With MACE-MPA-0 (machine-learned potential), we obtain for intermetallic Fe₃Co₂Ni₇ [Pmmm, No. 47] a volume of 11.2 A^3/atom. With DFT-PBE, we obtain for ordered W₀.₅Mo₀.₅O₃ [Pmma, No. 51] a volume of 14.4 A^3/atom. With PET-OMat-S (machine-learned potential), we obtain for intermetallic TiCo₂Al₂ [I4/mmm, No. 139] (-1% biaxial strain in the (001) plane) a volume of 13.3 A^3/atom. With DFT-PBE, we obtain for alpha-LiAlO2 [R-3m] (+2.4% uniaxial strain along [1-100]) a volume of 8.4 A^3/atom. Experimentally, unstrained LiAlO2 (P41212) has a volume of 10.52 Å³/atom (diffraction). Calculations on ZrPtS4 [P2/m] (-4.5% biaxial strain in the (100) plane) with PET-OMAD-S+D3(BJ) (machine-learned potential) yield a volume of 17.4 A^3/atom. With DFT (LDA), we obtain for Pb2InVO6 [Pmm2] a volume of 14.0 A^3/atom. Calculations on body-centered cubic nickel with DFT-PBEsol yield a volume of 10.5 A^3/atom. In experiments on Ni (Fm-3m), the volume is 10.94 Å³/atom (293 K, diffraction). With DFT-PBEsol, we obtain for ordered W₀.₃₇₅Mo₀.₆₂₅N [P3m1, No. 156] (+1.6% uniaxial strain along [0001]) a volume of 10.0 A^3/atom. With MACE-MPA-0 (machine-learned potential), we obtain for CdIn₂GeO₆ [P6̄m2, No. 187] a volume of 13.8 A^3/atom. Calculations on tetragonal perovskite strontium tin oxide with rigid-ion Morse (force field) yield a volume of 13.4 A^3/atom. When SrSnO3 (Pnma) is measured, the volume is 13.07 Å³/atom (diffraction). Calculations on zirconium tantalum carbide (ZrTa₂C₃) [P3̄m1, No. 164] (+2.4% uniaxial strain along [0001]) with optB88-vdW yield a volume of 11.9 A^3/atom. Calculations on HfSiC₂ [R3m, No. 160] with PET-OMAD-S (machine-learned potential) yield a volume of 13.0 A^3/atom. With DFT-r2SCAN, we obtain for Ni₂NBr [P6̄m2, No. 187] (remark: doubtful) a volume of 13.4 A^3/atom. Calculations on CuAu-type In₀.₅Ga₀.₅As with DFT (LDA) yield a volume of 24.9 A^3/atom. With PET-OMat-S (machine-learned potential), we obtain for gadolinium nickel antimonide (GdNiSb) [F4̄3m, No. 216] a volume of 21.9 A^3/atom. Calculations on zinc-blende cadmium(II) selenide with DFT-PBEsol yield a volume of 28.0 A^3/atom. In experiments on CdSe (P63mc), the volume is 28.05 Å³/atom (diffraction).